1. AlN (P-6m2): DFT-LDA (remark: doubtful: it relaxed to a cell whose proportions differ from the given one's by over 8%) volume 11.2 Å³ per atom; vs observed: AlN (P63mc): volume 10.43 Å³/atom (diffraction)
2. Hf2ZrNiSi4 (Pm): GGA-PBEsol volume 16.0 Å³ per atom
3. ordered InP0.25As0.5Sb0.25 (Aem2): PET-OMat-S+D3(BJ) (machine-learned potential) volume 29.3 Å³ per atom
4. Cr3PtN (Pm-3m): MACE-MPA-0 (machine-learned potential) volume 11.2 Å³ per atom